Relaxed structures from a DFT study of interstitial Ag in GeSe2 (I-42d)

They can include metastable forms and reference structures, such as a clean host or a free molecule. Learned potentials proposed many of the starting structures, and made any amorphous part.

A periodic cell (AgGe16Se32, charge +1), relaxed in r2SCAN+rVV10:
49
Lattice="-11.5864 0 0 0 -11.5864 0 -5.7932 -5.7932 9.6418" pbc="T T T"
Se -1.435 -7.406 0.93
Se -4.379 -4.15 0.947
Se -10.166 -10.18 1.194
Se -4.335 -10.088 1.2
Se -7.201 -7.162 1.183
Se -10.2 -4.402 1.186
Se -1.48 -1.473 1.196
Se -7.236 -1.389 1.207
Ge -11.599 -8.713 2.368
Ge -5.824 -8.676 2.373
Ag -2.896 -5.776 2.368
Ge -11.577 -2.881 2.373
Ge -5.809 -2.86 2.385
Se -10.099 -13.044 3.543
Se -7.293 -10.104 3.547
Se -10.193 -7.217 3.539
Se -4.294 -13.069 3.579
Se -13.111 -10.09 3.563
Se -7.224 -4.345 3.557
Se -4.511 -7.26 3.809
Se -12.866 -4.301 3.822
Ge -8.749 -8.667 4.751
Ge -8.656 -2.885 4.771
Ge -14.506 -14.484 4.879
Ge -14.478 -8.672 4.871
Se -10.178 -10.133 5.938
Se -13.044 -13.019 6.016
Se -7.223 -12.999 5.952
Se -4.356 -10.142 6.002
Se -13.028 -7.222 6.045
Se -7.309 -7.246 5.975
Se -4.36 -4.369 6.042
Se -10.107 -4.3 5.995
Ge -8.706 -11.568 7.117
Ge -14.492 -11.57 7.201
Ge -8.706 -5.78 7.191
Ge -14.489 -5.796 7.263
Se -10.134 -13.019 8.345
Se -7.217 -15.976 8.387
Se -13.054 -15.91 8.44
Se -15.925 -13.02 8.395
Se -13.048 -10.122 8.389
Se -7.283 -10.122 8.351
Se -15.925 -7.265 8.441
Se -10.163 -7.183 8.411
Ge -11.58 -11.573 9.53
Ge -5.822 -11.564 9.524
Ge -11.585 -17.327 9.639
Ge -5.811 -5.835 9.624

A periodic cell (AgGe16Se32, charge -1), relaxed in r2SCAN+rVV10 with forces of up to 0.14 eV/Å left:
49
Lattice="-11.5864 0 0 0 -11.5864 0 -5.7932 -5.7932 9.6418" pbc="T T T"
Ge -11.257 -5.714 0.033
Ge -11.613 -11.621 0.075
Se -1.228 -7.222 1.043
Ag -2.163 -3.669 0.994
Se -10.096 -10.119 1.139
Se -7.245 -1.392 1.097
Se -4.346 -10.138 1.221
Se -7.289 -7.354 1.158
Se -4.665 -4.441 1.161
Se -10.05 -4.239 1.345
Se -1.325 -1.25 1.592
Ge -11.489 -8.657 2.377
Ge -5.926 -2.855 2.396
Ge -5.791 -8.698 2.478
Ge -11.472 -2.86 3.011
Se -13.504 -4.81 3.441
Se -4.233 -7.122 3.453
Se -4.325 -13.157 3.554
Se -9.643 -12.723 3.558
Se -7.331 -10.216 3.554
Se -12.968 -10.033 3.601
Se -10.09 -7.237 3.651
Se -7.23 -4.279 3.72
Ge -2.865 -8.58 4.739
Ge -3.002 -3.197 4.711
Ge -8.649 -8.717 4.819
Ge -8.593 -14.299 4.886
Se -13.034 -13.213 5.706
Se -4.287 -10.184 5.767
Se -7.194 -7.217 5.952
Se -10.083 -4.262 5.988
Se -13.069 -7.275 6.146
Se -10.051 -10.076 6.167
Se -4.434 -4.342 6.214
Se -7.115 -13.078 6.279
Ge -14.427 -11.69 6.933
Ge -8.654 -5.763 7.166
Ge -8.597 -11.556 7.3
Ge -14.535 -5.821 7.303
Se -13.032 -10.239 8.172
Se -15.779 -13.029 8.32
Se -6.962 -10.134 8.343
Se -13.022 -15.956 8.421
Se -7.212 -15.962 8.443
Se -10.095 -7.224 8.358
Se -10.024 -13.014 8.519
Se -15.936 -7.277 8.546
Ge -11.757 -11.712 9.498
Ge -11.517 -5.776 9.597

A periodic cell (AgGe16Se32, net moment 1 μB), relaxed in r2SCAN+rVV10:
49
Lattice="-11.5864 0 0 0 -11.5864 0 -5.7932 -5.7932 9.6418" pbc="T T T"
Ge -11.441 -5.785 0.038
Ge -11.608 -0.04 0.045
Se -1.386 -7.218 1.147
Se -7.102 -1.535 1.147
Se -4.252 -10.191 1.209
Se -10.157 -10.113 1.15
Se -7.182 -7.307 1.193
Se -10.136 -4.278 1.256
Se -4.328 -4.54 1.401
Se -1.389 -1.311 1.511
Ge -5.73 -8.753 2.427
Ge -11.557 -8.662 2.396
Ge -5.718 -2.906 2.486
Ge -11.549 -2.944 2.721
Se -7.276 -10.228 3.527
Se -9.858 -12.88 3.554
Se -4.26 -7.257 3.592
Se -10.09 -7.248 3.596
Se -13.275 -4.541 3.603
Se -4.297 -13.074 3.714
Se -12.961 -10.082 3.654
Se -7.177 -4.335 3.652
Ge -8.647 -8.738 4.748
Ge -8.601 -14.402 4.803
Ge -14.438 -8.674 4.851
Ge -14.482 -3.012 4.897
Se -7.18 -7.275 5.922
Se -10.08 -4.318 5.926
Se -12.961 -13.128 6.004
Se -4.263 -10.208 5.976
Se -7.143 -13.093 6.131
Se -10.072 -10.11 6.058
Se -13.05 -7.262 6.14
Se -4.379 -4.336 6.19
Ge -8.637 -5.804 7.081
Ge -14.383 -11.637 7.189
Ge -8.616 -11.589 7.196
Ge -14.511 -5.819 7.321
Se -10.245 -7.215 8.165
Se -7 -10.176 8.252
Se -7.264 -16.016 8.428
Se -15.82 -13.041 8.441
Se -12.975 -10.173 8.421
Se -13.037 -15.963 8.504
Se -10.024 -13.008 8.462
Se -15.92 -7.29 8.546
Ge -11.516 -17.374 9.638
Ge -11.567 -11.637 9.634
Ag -8.628 -8.664 9.64

A periodic cell (AgGe16Se32, charge -2, net moment 1 μB), relaxed in r2SCAN+rVV10 with forces of up to 0.11 eV/Å left:
49
Lattice="-11.5864 0 0 0 -11.5864 0 -5.7932 -5.7932 9.6418" pbc="T T T"
Ge -5.693 -11.567 0.001
Ge -11.23 -5.78 0.002
Ge -11.609 -0.068 0.097
Ag -2.3 -3.53 0.795
Se -1.265 -7.263 0.992
Se -7.271 -7.36 1.136
Se -10.121 -10.132 1.166
Se -7.204 -1.388 1.163
Se -4.314 -10.133 1.251
Se -4.655 -4.482 1.308
Se -10.09 -4.264 1.312
Se -1.36 -1.245 1.618
Ge -11.543 -8.664 2.367
Ge -5.778 -8.673 2.495
Ge -5.889 -2.83 2.486
Ge -11.541 -2.908 3.054
Se -13.474 -4.864 3.285
Se -4.18 -7.077 3.384
Se -9.666 -12.748 3.538
Se -7.365 -10.218 3.521
Se -10.121 -7.245 3.626
Se -4.263 -13.199 3.673
Se -12.998 -10.012 3.652
Se -7.242 -4.266 3.754
Ge -2.864 -3.293 4.703
Ge -8.681 -8.731 4.792
Ge -2.913 -8.534 4.767
Ge -8.635 -14.303 4.901
Se -12.753 -13.476 5.514
Se -4.39 -9.949 5.877
Se -7.206 -7.244 5.923
Se -10.116 -4.258 6.042
Se -13.044 -7.229 6.123
Se -10.089 -10.066 6.155
Se -4.369 -4.366 6.203
Se -7.154 -13.083 6.286
Ge -14.356 -11.642 6.792
Ge -8.651 -5.784 7.143
Ge -8.622 -11.537 7.292
Ge -14.513 -5.843 7.335
Se -15.748 -12.999 8.27
Se -6.947 -10.168 8.314
Se -13.083 -10.134 8.277
Se -7.185 -16.011 8.416
Se -10.1 -7.224 8.357
Se -13.028 -15.974 8.492
Se -10.079 -12.936 8.535
Se -15.909 -7.305 8.592
Ge -11.802 -11.603 9.526

A periodic cell (AgGe16Se32, net moment 1 μB), relaxed in r2SCAN+rVV10:
49
Lattice="-11.5864 0 0 0 -11.5864 0 -5.7932 -5.7932 9.6418" pbc="T T T"
Ge -5.802 -0.058 0.025
Ge -11.57 -5.796 0.153
Se -9.946 -3.943 0.946
Se -7.24 -7.421 0.991
Se -1.616 -7.44 1.101
Se -10.156 -10.126 1.241
Se -4.342 -10.131 1.18
Se -4.44 -4.452 1.243
Se -7.309 -1.546 1.165
Se -1.383 -1.405 1.231
Ge -11.724 -8.73 2.364
Ge -5.796 -8.735 2.406
Ag -8.698 -5.73 2.37
Ge -5.824 -2.91 2.401
Ge -11.466 -2.832 2.383
Se -4.299 -13.059 3.5
Se -12.946 -4.362 3.463
Se -7.321 -10.145 3.553
Se -4.418 -7.267 3.64
Se -10.123 -13.021 3.749
Se -13.058 -10.178 3.676
Se -10.331 -7.296 3.743
Se -7.088 -4.299 3.899
Ge -14.399 -2.916 4.685
Ge -8.715 -8.707 4.826
Ge -2.951 -8.726 4.82
Ge -8.713 -14.468 4.963
Se -13.025 -13.017 5.906
Se -4.259 -4.307 5.937
Se -10.135 -10.151 6.037
Se -4.4 -10.151 6.025
Se -13.08 -7.275 6.002
Se -7.269 -7.244 5.987
Se -7.232 -13.039 6.121
Se -10.162 -4.389 6.081
Ge -14.543 -11.663 7.157
Ge -14.468 -5.776 7.182
Ge -8.65 -11.53 7.28
Ge -8.715 -5.856 7.271
Se -13.065 -10.202 8.33
Se -15.982 -7.17 8.336
Se -13.008 -15.98 8.414
Se -7.284 -15.954 8.425
Se -15.955 -13.04 8.416
Se -10.122 -13.025 8.393
Se -7.23 -10.131 8.497
Se -10.125 -7.312 8.49
Ge -17.371 -17.336 9.629
Ge -11.621 -11.612 9.551

A periodic cell (AgGe16Se32, charge -1), relaxed in r2SCAN+rVV10:
49
Lattice="-11.5864 0 0 0 -11.5864 0 -5.7932 -5.7932 9.6418" pbc="T T T"
Ge -5.785 -5.736 0.233
Ge -11.575 -11.641 0.381
Se -9.924 -9.803 1.045
Se -7.399 -7.497 1.013
Se -3.99 -4.012 1.012
Se -1.844 -1.894 1.038
Se -10.26 -4.356 1.149
Se -7.131 -1.499 1.137
Se -4.424 -10.313 1.386
Se -1.367 -7.099 1.361
Ge -11.831 -3.004 2.343
Ge -5.576 -2.865 2.319
Ge -5.927 -8.701 2.382
Ge -11.418 -8.646 2.397
Se -7.149 -4.362 3.349
Se -10.224 -13.105 3.36
Se -12.971 -10.12 3.463
Se -4.35 -7.27 3.465
Se -7.233 -10.151 3.711
Se -10.149 -7.176 3.74
Se -4.387 -13.044 3.791
Se -12.988 -4.427 3.838
Ge -8.664 -2.923 4.524
Ge -2.878 -8.705 4.703
Ge -8.687 -8.67 4.842
Ge -14.491 -2.94 4.883
Se -7.291 -13.044 5.78
Se -4.32 -10.131 5.917
Se -10.03 -4.33 5.862
Se -13.059 -13.033 6.037
Se -10.158 -10.114 6.008
Se -13.056 -7.291 5.952
Se -7.196 -7.268 6.024
Se -4.343 -4.391 6.07
Ge -8.762 -11.702 7.073
Ge -8.575 -5.697 7.142
Ge -14.459 -11.518 7.206
Ge -14.532 -5.908 7.25
Se -10.359 -12.994 8.237
Se -13.002 -15.988 8.302
Se -6.986 -15.993 8.301
Se -15.954 -13.028 8.289
Se -7.278 -10.277 8.255
Se -10.08 -7.141 8.281
Se -13.065 -10.152 8.494
Se -15.899 -7.234 8.586
Ge -5.795 -11.612 9.525
Ge -11.577 -5.809 9.545
Ag -8.702 -14.491 9.557

A periodic cell (AgGe16Se32, charge -1), relaxed in r2SCAN+rVV10 with forces of up to 0.12 eV/Å left:
49
Lattice="-11.5864 0 0 0 -11.5864 0 -5.7932 -5.7932 9.6418" pbc="T T T"
Se -10.201 -10.143 1.012
Se -1.381 -7.231 1.027
Se -7.081 -1.478 1.01
Se -4.35 -4.365 1.086
Se -4.348 -10.081 1.232
Se -7.235 -7.249 1.244
Se -1.435 -1.497 1.227
Se -10.142 -4.334 1.285
Ge -11.578 -8.683 2.251
Ge -5.711 -2.876 2.329
Ge -5.794 -8.666 2.618
Ge -11.575 -2.907 2.726
Se -9.627 -12.68 3.307
Se -13.173 -10.036 3.395
Se -7.492 -10.343 3.458
Se -4.113 -7.007 3.478
Se -13.37 -4.64 3.46
Se -4.295 -13.083 3.621
Se -10.194 -7.309 3.581
Se -7.179 -4.217 3.6
Ge -8.579 -14.247 4.74
Ag -11.52 -11.602 4.738
Ge -8.725 -8.795 4.717
Ge -2.956 -3.111 4.749
Ge -14.448 -8.515 4.774
Se -4.279 -10.126 5.838
Se -7.266 -7.25 5.787
Se -10.084 -4.222 5.781
Se -13.075 -13.255 6.07
Se -12.981 -7.274 6.146
Se -7.17 -13.001 6.183
Se -4.38 -4.344 6.171
Se -10.101 -9.973 6.284
Ge -8.672 -5.729 7.004
Ge -14.474 -11.584 7.12
Ge -8.643 -11.565 7.333
Ge -14.483 -5.821 7.282
Se -10.116 -7.117 8.248
Se -7.214 -15.97 8.292
Se -15.936 -12.977 8.319
Se -13.031 -10.168 8.339
Se -10.143 -13.025 8.446
Se -15.926 -7.299 8.444
Se -13.068 -15.917 8.468
Se -7.221 -10.073 8.48
Ge -11.477 -17.274 9.578
Ge -11.654 -11.62 9.638
Ge -17.277 -11.487 9.624
Ge -5.89 -5.896 9.579

A periodic cell (AgGe16Se32, charge -2, net moment 1 μB), relaxed in r2SCAN+rVV10 with forces of up to 0.15 eV/Å left:
49
Lattice="-11.5864 0 0 0 -11.5864 0 -5.7932 -5.7932 9.6418" pbc="T T T"
Ge -11.554 -11.595 0.231
Ge -5.854 -5.697 0.542
Se -1.325 -7.318 1.03
Se -3.97 -3.774 1.015
Se -9.946 -9.936 1.133
Se -7.61 -7.609 1.078
Se -4.448 -10.099 1.193
Se -10.206 -4.403 1.206
Se -1.593 -1.616 1.171
Se -7.111 -1.389 1.216
Ge -6.066 -8.775 2.357
Ge -11.436 -8.639 2.416
Ge -11.673 -2.945 2.429
Ge -5.512 -2.695 2.428
Ag -2.817 -5.639 2.452
Se -10.081 -13.058 3.428
Se -13.052 -10.086 3.404
Se -7.085 -4.278 3.351
Se -4.531 -7.313 3.606
Se -10.193 -7.21 3.815
Se -4.335 -12.919 3.923
Se -7.226 -10.202 3.854
Se -12.872 -4.214 4.029
Ge -8.573 -2.883 4.646
Ge -2.9 -8.694 4.725
Ge -8.716 -8.712 4.966
Ge -14.5 -14.372 5.273
Se -9.989 -4.282 5.929
Se -7.307 -13 5.984
Se -12.779 -12.702 6.029
Se -13.114 -7.229 5.951
Se -7.198 -7.191 6.042
Se -4.55 -4.601 5.975
Se -10.236 -10.16 6.105
Se -4.24 -10.09 6.059
Ge -14.646 -5.896 7.231
Ge -8.585 -5.693 7.231
Ge -8.849 -11.685 7.302
Ge -14.247 -11.405 7.295
Se -13.12 -15.959 8.262
Se -15.821 -12.957 8.252
Se -7.223 -10.196 8.257
Se -10.181 -7.112 8.258
Se -7.226 -15.937 8.586
Se -15.911 -7.299 8.635
Se -10.189 -12.951 8.708
Se -13.047 -10.029 8.724
Ge -11.617 -17.297 9.535
Ge -5.734 -11.577 9.476

A periodic cell (AgGe16Se32, charge -2, net moment 1 μB), relaxed in r2SCAN+rVV10:
49
Lattice="-11.5864 0 0 0 -11.5864 0 -5.7932 -5.7932 9.6418" pbc="T T T"
Ge -5.572 -11.45 0.009
Ag -8.589 -8.596 0.004
Se -1.323 -7.223 1.048
Se -4.442 -4.385 0.995
Se -7.153 -1.383 1.013
Se -10.143 -10.35 1.263
Se -10.017 -4.385 1.407
Se -1.435 -1.447 1.385
Se -4.095 -10.408 1.464
Se -7.467 -6.82 1.565
Ge -11.543 -8.693 2.34
Ge -5.768 -8.696 2.255
Ge -5.773 -2.865 2.277
Ge -11.535 -2.921 2.5
Se -4.271 -13.126 3.546
Se -13.024 -10.071 3.531
Se -7.215 -10.153 3.622
Se -10.123 -7.323 3.631
Se -4.347 -7.205 3.565
Se -12.988 -4.418 3.637
Se -7.191 -4.191 3.615
Se -10.147 -12.995 3.691
Ge -14.438 -8.559 4.749
Ge -2.939 -3.04 4.82
Ge -8.588 -14.327 4.887
Ge -8.696 -8.821 4.854
Se -4.287 -10.153 5.787
Se -13.067 -13.065 5.882
Se -7.218 -7.268 5.902
Se -9.979 -4.377 5.897
Se -10.109 -10.169 6.149
Se -13.042 -7.251 6.09
Se -4.277 -4.419 6.136
Se -7.296 -12.951 6.226
Ge -14.462 -11.548 7.05
Ge -8.599 -5.826 7.164
Ge -14.395 -5.829 7.559
Ge -8.75 -11.55 7.673
Se -16.043 -12.902 8.218
Se -12.538 -15.643 8.291
Se -13.065 -10.149 8.316
Se -16.156 -7.501 8.344
Se -10.1 -7.204 8.35
Se -7.172 -16.01 8.431
Se -6.93 -9.859 8.374
Se -10.528 -13.319 8.475
Ge -11.792 -11.694 9.621
Ge -17.282 -11.384 9.636
Ge -5.822 -5.99 9.601

A periodic cell (AgGe16Se32, charge -1), relaxed in r2SCAN+rVV10 with forces of up to 0.10 eV/Å left:
49
Lattice="-11.5864 0 0 0 -11.5864 0 -5.7932 -5.7932 9.6418" pbc="T T T"
Ge -5.783 -11.613 0.154
Ge -11.645 -5.769 0.427
Se -7.205 -7.409 1.016
Se -9.775 -3.808 0.954
Se -4.2 -9.985 1.102
Se -1.808 -7.628 1.054
Se -7.408 -1.639 1.089
Se -10.227 -10.123 1.239
Se -4.451 -4.441 1.233
Se -1.328 -1.425 1.218
Ge -11.861 -8.776 2.352
Ge -5.698 -8.7 2.386
Ag -8.734 -5.72 2.384
Ge -5.889 -2.918 2.365
Ge -11.348 -2.799 2.368
Se -4.317 -13.077 3.432
Se -12.9 -4.342 3.368
Se -7.267 -10.142 3.46
Se -10.36 -7.336 3.667
Se -4.419 -7.253 3.736
Se -10.138 -12.966 3.83
Se -13.061 -10.224 3.79
Se -7.089 -4.3 3.916
Ge -2.796 -2.919 4.621
Ge -8.718 -8.738 4.738
Ge -2.959 -8.745 4.885
Ge -8.697 -14.444 4.97
Se -13.08 -13.04 5.925
Se -7.299 -7.263 5.908
Se -4.223 -4.323 5.878
Se -10.092 -10.171 6
Se -13.069 -7.285 6.041
Se -7.208 -13.034 6.136
Se -4.422 -10.152 6.093
Se -10.148 -4.376 6.072
Ge -14.62 -11.719 7.229
Ge -8.744 -5.906 7.237
Ge -14.427 -5.732 7.191
Ge -8.597 -11.492 7.299
Se -7.279 -15.989 8.326
Se -10.117 -12.998 8.346
Se -13.051 -10.237 8.277
Se -15.972 -7.146 8.283
Se -12.99 -15.967 8.454
Se -10.149 -7.288 8.509
Se -16.003 -13.013 8.556
Se -7.226 -10.124 8.559
Ge -11.614 -11.613 9.537
Ge -5.79 -17.338 9.581

A periodic cell (AgGe16Se32, net moment 1 μB), relaxed in r2SCAN+rVV10:
49
Lattice="-11.5864 0 0 0 -11.5864 0 -5.7932 -5.7932 9.6418" pbc="T T T"
Ge -0.054 -5.741 0.017
Ge -5.85 -5.755 0.075
Ge -5.873 -11.585 0.352
Se -4.255 -9.833 1.102
Se -1.527 -7.262 1.128
Se -10.138 -10.101 1.173
Se -10.158 -4.276 1.187
Se -7.51 -1.72 1.209
Se -7.29 -7.193 1.255
Se -4.446 -4.335 1.314
Se -1.399 -1.389 1.253
Ge -11.642 -8.679 2.332
Ge -5.762 -8.612 2.391
Ge -11.59 -2.882 2.444
Ge -5.978 -2.932 2.498
Se -7.218 -10.123 3.523
Se -10.193 -7.228 3.541
Se -4.46 -13.015 3.578
Se -13.055 -10.114 3.596
Se -13.112 -4.303 3.566
Se -10.182 -13.094 3.748
Se -4.415 -7.174 3.704
Se -7.264 -4.419 3.825
Ge -8.696 -8.672 4.687
Ge -2.958 -14.424 4.772
Ge -2.918 -8.655 4.764
Ge -8.752 -14.552 4.945
Se -10.118 -10.253 5.788
Se -13.084 -7.043 5.828
Se -13.079 -12.982 5.964
Se -4.345 -10.047 6.042
Se -7.322 -7.291 6.006
Se -7.304 -13.066 6.114
Se -4.351 -4.268 6.054
Se -10.218 -4.37 6.177
Ge -14.553 -11.595 7.188
Ge -8.719 -11.556 7.255
Ag -11.549 -8.62 7.281
Ge -8.736 -5.848 7.294
Ge -14.485 -5.706 7.262
Se -7.224 -15.98 8.404
Se -16.011 -12.989 8.411
Se -10.257 -12.944 8.401
Se -15.943 -7.227 8.356
Se -12.979 -15.987 8.487
Se -7.324 -10.081 8.459
Se -13.242 -10.159 8.596
Se -9.998 -7.189 8.793
Ge -17.343 -5.79 9.629

A periodic cell (AgGe16Se32, charge -1), relaxed in r2SCAN+rVV10 with forces of up to 0.12 eV/Å left:
49
Lattice="-11.5864 0 0 0 -11.5864 0 -5.7932 -5.7932 9.6418" pbc="T T T"
Se -1.351 -7.239 1.04
Se -4.323 -4.322 1.01
Se -7.144 -1.303 0.982
Se -10.139 -10.352 1.246
Se -10.062 -4.369 1.309
Se -4.209 -10.093 1.403
Se -1.456 -1.435 1.364
Se -7.135 -7.066 1.486
Ge -5.736 -2.802 2.216
Ge -11.535 -8.695 2.312
Ge -5.678 -8.653 2.547
Ge -11.562 -2.923 2.461
Se -7.184 -4.209 3.44
Se -4.27 -13.067 3.521
Se -12.987 -10.077 3.532
Se -10.094 -7.267 3.518
Se -10.139 -13.019 3.642
Se -7.2 -10.109 3.641
Se -12.99 -4.4 3.639
Se -4.271 -7.157 3.708
Ge -8.556 -14.377 4.758
Ge -8.716 -8.706 4.826
Ge -14.318 -8.574 4.843
Ge -2.942 -3.001 4.796
Se -9.947 -4.372 5.838
Se -13.039 -13.033 5.856
Se -4.218 -10.119 5.886
Se -7.205 -7.261 5.931
Se -7.211 -12.972 6.05
Se -10.105 -10.13 6.069
Se -4.277 -4.398 6.08
Se -12.987 -7.226 6.155
Ge -14.424 -11.585 7.102
Ge -8.568 -5.76 7.161
Ge -8.659 -11.552 7.397
Ge -14.418 -5.798 7.619
Se -12.441 -15.53 8.168
Se -16.032 -12.945 8.226
Se -10.292 -13.193 8.312
Se -7.023 -9.94 8.318
Se -16.251 -7.535 8.287
Se -13.048 -10.199 8.435
Se -7.156 -15.964 8.451
Se -10.03 -7.087 8.45
Ge -11.425 -17.111 9.592
Ag -14.356 -14.475 9.586
Ge -11.557 -11.659 9.571
Ge -17.32 -11.434 9.602
Ge -5.822 -6.006 9.572

A periodic cell (AgGe16Se32, charge -1), relaxed in r2SCAN+rVV10:
49
Lattice="-11.5864 0 0 0 -11.5864 0 -5.7932 -5.7932 9.6418" pbc="T T T"
Ge -11.531 -11.553 0.092
Ge -5.717 -5.77 0.382
Se -7.587 -7.796 0.906
Se -9.918 -9.951 1.04
Se -10.128 -4.172 0.987
Se -3.996 -3.931 1.043
Se -1.521 -1.558 1.075
Se -4.43 -10.181 1.192
Se -1.288 -7.153 1.161
Se -7.127 -1.452 1.214
Ge -5.997 -8.784 2.329
Ge -11.427 -8.647 2.305
Ag -8.555 -5.849 2.333
Ge -5.511 -2.784 2.347
Ge -11.626 -2.871 2.358
Se -10.046 -13.036 3.442
Se -12.977 -10.083 3.383
Se -4.422 -7.265 3.351
Se -4.267 -12.932 3.749
Se -12.927 -4.337 3.678
Se -6.945 -4.26 3.673
Se -7.198 -10.217 3.794
Se -10.227 -7.28 3.857
Ge -2.917 -8.668 4.579
Ge -8.609 -2.862 4.721
Ge -14.367 -14.424 4.837
Ge -8.638 -8.737 4.918
Se -13.09 -7.224 5.799
Se -4.223 -10.133 5.901
Se -10.044 -4.308 5.911
Se -12.899 -12.999 6.028
Se -7.228 -13.015 5.956
Se -7.201 -7.199 6.015
Se -4.259 -4.273 6.021
Se -10.124 -10.132 6.099
Ge -14.495 -5.862 7.134
Ge -14.288 -11.45 7.188
Ge -8.614 -5.701 7.21
Ge -8.716 -11.657 7.26
Se -12.92 -16.052 8.209
Se -15.839 -12.947 8.243
Se -7.164 -10.158 8.287
Se -10.034 -7.223 8.329
Se -7.175 -15.896 8.446
Se -15.906 -7.22 8.417
Se -12.892 -10.109 8.464
Se -10.078 -12.988 8.555
Ge -5.698 -11.557 9.482
Ge -11.543 -5.851 9.54

A periodic cell (AgGe16Se32, charge -2, net moment 1 μB), relaxed in r2SCAN+rVV10 with forces of up to 0.10 eV/Å left:
49
Lattice="-11.5864 0 0 0 -11.5864 0 -5.7932 -5.7932 9.6418" pbc="T T T"
Ge -5.795 -5.92 0.036
Ge -11.652 -5.795 0.261
Ge -5.679 -11.586 0.35
Se -7.507 -1.897 0.919
Se -3.897 -9.769 0.974
Se -1.775 -7.53 0.991
Se -10.247 -9.962 1.11
Se -9.957 -4.073 1.063
Se -4.438 -4.426 1.272
Se -1.353 -1.349 1.252
Se -7.115 -7.377 1.355
Ag -8.598 -11.595 2.379
Ge -5.448 -8.757 2.398
Ge -11.834 -8.634 2.415
Ge -5.986 -2.99 2.38
Ge -11.468 -2.848 2.366
Se -12.984 -4.336 3.444
Se -4.435 -13.088 3.469
Se -10.425 -7.106 3.476
Se -6.698 -10.324 3.674
Se -13.02 -10.188 3.772
Se -4.288 -7.246 3.82
Se -7.258 -4.399 3.807
Se -10.25 -13.057 3.906
Ge -8.688 -8.709 4.47
Ge -2.92 -2.93 4.654
Ge -8.68 -14.517 4.992
Ge -14.407 -8.694 4.976
Se -13.142 -13.047 5.9
Se -10.085 -10.104 5.94
Se -7.321 -7.254 5.867
Se -4.252 -4.408 5.935
Se -7.242 -13.007 6.112
Se -4.308 -10.073 6.212
Se -12.932 -7.268 6.169
Se -10.167 -4.348 6.155
Ge -8.679 -11.449 7.242
Ge -8.734 -5.948 7.217
Ge -14.566 -11.713 7.28
Ge -14.341 -5.709 7.268
Se -7.212 -16.02 8.276
Se -15.894 -7.178 8.348
Se -10.106 -12.999 8.359
Se -13 -10.328 8.391
Se -7.208 -10.106 8.488
Se -10.122 -7.278 8.524
Se -12.979 -15.931 8.564
Se -15.967 -13.052 8.566
Ge -5.763 -5.768 9.558

A periodic cell (AgGe32Se64, charge +1), relaxed in r2SCAN+rVV10:
97
Lattice="0 -11.5864 -9.6418 -11.5864 0 -9.6418 11.5864 0 -9.6418" pbc="T T T"
Ge 0 -8.706 -26.519
Se -1.449 -10.138 -25.31
Ge 2.887 -8.695 -24.102
Se 1.45 -10.154 -22.908
Se -4.345 -10.14 -22.901
Se -1.449 -7.251 -22.922
Ge -2.902 -11.575 -21.691
Se -1.427 -10.154 -20.507
Se -7.253 -10.141 -20.491
Se 4.334 -10.139 -20.485
Se -4.326 -7.24 -20.519
Se 1.452 -7.229 -20.526
Se -1.469 -4.347 -20.519
Ge 0.012 -5.774 -19.355
Ge -5.803 -11.575 -19.288
Ge 5.785 -11.575 -19.282
Ge 5.784 -5.793 -19.278
Ge -0.001 -0.021 -19.279
Se -1.39 -7.407 -18.3
Se -4.393 -4.18 -18.292
Se -10.149 -10.165 -18.076
Se 1.459 -10.164 -18.078
Se -4.353 -10.107 -18.097
Se 7.225 -10.146 -18.063
Se -7.224 -7.189 -18.051
Se 4.343 -7.243 -18.082
Se -1.45 -1.485 -18.081
Se 1.426 -4.406 -18.043
Ge -5.816 -8.703 -16.89
Ge 0.02 -8.732 -16.869
Ge 5.778 -8.691 -16.872
Ag -2.889 -5.799 -16.884
Ge 0.024 -2.885 -16.882
Se -7.255 -10.13 -15.685
Se -1.502 -10.123 -15.699
Se 4.321 -10.121 -15.667
Se -10.134 -7.262 -15.683
Se 1.41 -7.254 -15.667
Se 7.233 -7.261 -15.67
Se -7.216 -4.333 -15.652
Se 4.347 -4.331 -15.688
Se -4.293 -1.475 -15.689
Se 1.469 -1.46 -15.68
Se -4.504 -7.291 -15.448
Se -1.282 -4.308 -15.447
Ge 2.877 -8.691 -14.458
Ge 8.683 -8.701 -14.47
Ge 2.923 -2.891 -14.462
Ge -2.873 -8.702 -14.396
Ge -2.915 -2.898 -14.397
Se -7.248 -7.263 -13.25
Se 4.329 -7.234 -13.287
Se -10.116 -4.352 -13.274
Se 7.244 -4.332 -13.279
Se -7.249 -1.443 -13.253
Se 4.357 -1.436 -13.264
Se -4.322 -10.149 -13.227
Se 1.444 -10.136 -13.249
Se -1.439 -7.234 -13.227
Se -4.344 -4.372 -13.227
Se 1.473 -4.32 -13.246
Se -1.465 -1.443 -13.241
Ge -8.676 -5.792 -12.068
Ge 2.888 -5.804 -12.066
Ge 8.69 -5.793 -12.109
Ge 2.903 -0.002 -12.058
Ge -2.892 -5.804 -12.003
Ge 8.697 -0.021 -12.034
Se 4.343 -4.368 -10.875
Se 1.464 -1.45 -10.855
Se 7.218 -1.44 -10.852
Se -1.463 -10.165 -10.813
Se -4.356 -7.244 -10.832
Se 1.456 -7.237 -10.843
Se -7.245 -4.352 -10.849
Se -1.433 -4.357 -10.833
Se -10.139 -1.45 -10.849
Se -4.341 -1.421 -10.833
Ge 5.789 -5.816 -9.702
Ge 0.011 -0.015 -9.653
Ge 0.016 -5.8 -9.627
Se -1.432 -7.247 -8.433
Se -4.358 -4.343 -8.443
Se 1.452 -4.34 -8.439
Se -7.236 -1.431 -8.434
Se -1.43 -1.443 -8.432
Se 4.343 -1.432 -8.423
Ge -5.79 -2.886 -7.242
Ge 0.01 -2.897 -7.231
Ge 5.773 -2.87 -7.214
Se -1.448 -4.328 -6.034
Se 1.459 -1.454 -6.028
Se -4.345 -1.449 -6.032
Ge -2.892 -2.883 -4.833
Ge 2.902 -2.887 -4.816
Se -1.449 -1.448 -3.615
Ge 2.888 -0.001 -2.409
